Computed values

hexagonal ZnRhSr [P-6m2, #187] by DFT (PBEsol) => ρ(300 K) 8.5 μΩ·cm
cubic AlY$_{2}$Mg [Fm-3m, #225] by DFT (PBEsol) => ρ(300 K) 32.8 μΩ·cm
tetragonal Hf$_{3}$CB$_{2}$ [I4/mmm, #139] by DFT (r2SCAN) => ρ(300 K) 9.2 μΩ·cm
hexagonal Mg$_{3}$ZnSr$_{3}$Si$_{2}$ [P-62m, #189] by DFT (PBEsol) => ρ(300 K) 63.7 μΩ·cm
hexagonal VHfN$_{2}$ [P-6, #174] by DFT (PBEsol) => ρ(300 K) 47.4 μΩ·cm
orthorhombic NbHf$_{3}$CN$_{3}$ [Immm, #71], lattice fixed to that of Hf$_{3}$ZrCN$_{3}$ by DFT (r2SCAN) => ρ(300 K) 36.3 μΩ·cm
ScHfAg4 [P4/mmm] by DFT (r2SCAN) => ρ(300 K) 34.6 μΩ·cm
hexagonal GaZnBa [P-6m2, #187] by DFT (PBEsol) (remark: doubtful: two programs disagree under PBEsol) => ρ(300 K) 56.7 μΩ·cm
hexagonal CuScGe [P-62m, #189] by DFT (PBEsol) (remark: doubtful) => ρ(300 K) 32.1 μΩ·cm
rhombohedral CuAg [R-3m, #166] by DFT (PBEsol) => ρ(300 K) 2.5 μΩ·cm
ScCu5 [P6/mmm] by DFT (PBEsol) => ρ(300 K) 13.3 μΩ·cm
tetragonal RhLaGe [I4$_{1}$md, #109] by DFT (r2SCAN) => ρ(300 K) 168.4 μΩ·cm
trigonal Zr$_{6}$CN$_{5}$ [P-3m1, #164], lattice fixed to that of Ti$_{6}$CN$_{5}$ by DFT (r2SCAN) => ρ(300 K) 7.6 μΩ·cm
monoclinic AlCu [Pm, #6] by DFT (PBEsol) => ρ(300 K) 9.1 μΩ·cm [expt.: AlCu (C2/m): resistivity = 8.7 μΩ cm (295 K)]
orthorhombic CuTi$_{3}$B$_{4}$ [Pmmm, #47] by DFT (PBEsol) => ρ(300 K) 22.4 μΩ·cm
hexagonal GaCu$_{6}$Ge [P-6m2, #187] by DFT (r2SCAN) => ρ(300 K) 6.8 μΩ·cm
tetragonal Al$_{2}$CuTi$_{3}$ [P4/mmm, #123] by DFT (PBEsol) => ρ(300 K) 27.4 μΩ·cm
orthorhombic ZnPtBa$_{2}$ [Amm2, #38] by DFT (PBEsol) => ρ(300 K) 49.5 μΩ·cm
orthorhombic PdAu$_{2}$SrGe [Imm2, #44] by DFT (r2SCAN) => ρ(300 K) 32.0 μΩ·cm
hexagonal AgBaGe [P-6m2, #187] by DFT (PBEsol) (remark: doubtful: two programs disagree under PBEsol) => ρ(300 K) 79.2 μΩ·cm
MgZrRuCu [P4mm] by DFT (PBEsol) => ρ(300 K) 26.5 μΩ·cm
TiPdP [P-62m] by DFT (r2SCAN) (remark: doubtful) => ρ(300 K) 154.2 μΩ·cm
CaAg2In [Fm-3m], on the lattice of YAg2In by DFT (r2SCAN) (remark: doubtful) => ρ(300 K) 17.4 μΩ·cm
orthorhombic Mo$_{4}$VNb [Cmmm, #65] by DFT (PBEsol) => ρ(300 K) 5.6 μΩ·cm
tetragonal GaIr$_{2}$Ti [I4/mmm, #139] by DFT (PBEsol) => ρ(300 K) 13.9 μΩ·cm
hexagonal titanium monoarsenide (TiAs) [P6$_{3}$/mmc, #194] by DFT (r2SCAN) => ρ(300 K) 36.9 μΩ·cm
hexagonal Mo$_{2}$ZrN$_{3}$ [P-6m2, #187] by DFT (r2SCAN) (remark: doubtful) => ρ(300 K) 63.0 μΩ·cm
TiPdCu2 [Pmmn], on the lattice of TiPdAu2 by DFT (r2SCAN) => ρ(300 K) 54.1 μΩ·cm
orthorhombic AlV [Cmmm, #65] by DFT (r2SCAN) => ρ(300 K) 12.3 μΩ·cm
tetragonal MgAg$_{5}$Ca [I-4m2, #119] by DFT (PBEsol) => ρ(300 K) 7.1 μΩ·cm
orthorhombic PtIrSi$_{2}$ [Pmc2$_{1}$, #26] by DFT (PBEsol) => ρ(300 K) 24.5 μΩ·cm
LuCu2 [Fd-3m] by DFT (r2SCAN) (remark: doubtful: the k-mesh, or the interpolation on it, may be too coarse) => ρ(300 K) 26.5 μΩ·cm